{"formula": "HfTiN2", "sg": "No. 129", "xc": "PET-MAD-S 1.6 (machine-learned potential)", "volume [Å³/atom]": 10.7}
{"formula": "Hf2ZrNbO8", "sg": "Amm2", "xc": "PET-OMAD-S (machine-learned potential)", "volume [Å³/atom]": 10.7}
{"formula": "NbP", "sg": "P63/mmc", "xc": "r²SCAN", "volume [Å³/atom]": 16.4}
{"formula": "CsRbSiBrI5", "sg": "No. 44", "case": "+0.8% biaxial strain in the (001) plane", "xc": "PBEsol", "volume [Å³/atom]": 38.9}
{"formula": "Mo3ReS8", "sg": "No. 187", "case": "-2.4% biaxial strain in the (0001) plane", "xc": "r²SCAN+D3(BJ)", "volume [Å³/atom]": 17.2}
{"formula": "tetragonal BaTiO3", "sg": "No. 99", "case": "+2% biaxial strain in the (001) plane", "xc": "PBE", "volume [Å³/atom]": 13.6, "experimental value": "unstrained BaTiO3 (P4mm): volume 12.81 Å³/atom (298 K, diffraction)"}
{"formula": "BaMnPBi", "sg": "No. 139", "case": "-4.5% uniaxial strain along [001]", "xc": "MACE-MPA-0 (machine-learned potential)", "remark": "not the ground state", "volume [Å³/atom]": 26.4}
{"formula": "Ag2AlGaS4", "sg": "No. 82", "xc": "r²SCAN", "volume [Å³/atom]": 21.3}
{"formula": "GeS2O6", "sg": "No. 14", "xc": "PBE", "volume [Å³/atom]": 13.7}
{"formula": "CaBrCl", "sg": "No. 10", "case": "+1.2% biaxial strain in the (001) plane", "xc": "PBEsol", "volume [Å³/atom]": 30.3}
{"formula": "YHF", "sg": "No. 216", "case": "at 12 GPa", "xc": "optB86b-vdW", "volume [Å³/atom]": 11.7}
{"formula": "WMoSe2Te2", "sg": "No. 11", "xc": "PBE+D3(BJ)", "volume [Å³/atom]": 22.5}